V$_4$Co$_3$CaO$_{12}$ [P1]
functional: r2SCAN+U
bulk modulus K: 211 GPa

Mg3CdTe4 [P-43m]
functional: HSE06
calculated band gap: 2.76 eV
lab value: Mg3CdTe4 (alloy, F-43m): band gap = 2.8 eV (film)